r2SCAN gives YTiP₂ (R-3m) a calculated electronic band gap of 0.00 eV.
PET-OMAD-S (machine-learned potential) gives ordered Mo₀.₅W₀.₅O₃ (Pma2) a maximum zone-centre vibrational frequency of the computational cell of 1008 1/cm.
HSE06 gives In₂LuAlSe₄S₂ (P1) a calculated electronic band gap of 1.66 eV.
HSE12s gives Hf₃Ag (P4/mmm) a cell volume per atom of 21.4 A^3/atom.
vdW-DF-C09 predicts that Pd3B2 (R-3c) has a cell volume per atom of 11.8 A^3/atom.
AM05 gives TlNiF₆ (R-3) a net magnetic moment μ of 0.12 μB per atom.
optB88-vdW gives TaTiW2 (Fm-3m) a formation energy of -0.04 eV per atom.
PBEsol predicts that cadmium cyanamide (CdCN₂) (R-3m) has a cell volume per atom of 13.1 A^3/atom. In the lab, it shows a volume of 13.10 Å³/atom (diffraction).
r2SCAN+rVV10 predicts that Co4N (Pm-3m) (+3% biaxial strain in the (111) plane) has a net magnetic moment μ of 1.35 μB per atom.
HSE06 gives BaLaZn2In2 (P-3m1) a cell volume per atom of 29.0 A^3/atom.
optPBE-vdW predicts that TiWS₂Te₂ (P-6m2) (remark: without LO-TO splitting) has a highest-frequency Γ mode without LO–TO splitting of 352 1/cm.
PBEsol predicts that Li₇TaO₆ (R3) (uniaxial [0001] strain of -1.2%) has an E_strain of 0.605 meV atom⁻¹ and a uniaxial stress σ (positive in tension) of -1.762 GPa.